Calculated properties

Compound & Space group & Functional & Volume per atom [Å^3/atom] & experiment \\
\hline
KYbSiS$_4$ & P2$_1$ & vdW-DF2 & 26.3 & volume 24.10 Å³/atom (298 K, diffraction) \\
CsCl-type HfCo & - & PET-OMat (a learned potential that was trained on PBE), at its own relaxed structure and not DFT's & 15.8 & volume 15.84 Å³/atom (diffraction) \\
europium monoxide (EuO) & Fm$\bar{3}$m & rev-vdW-DF2 & 15.8 & volume 17.01 Å³/atom (diffraction) \\
Rb2ZrF6 & P-3m1 & vdW-DF3-opt2 & 17.0 & volume 17.60 Å³/atom (diffraction) \\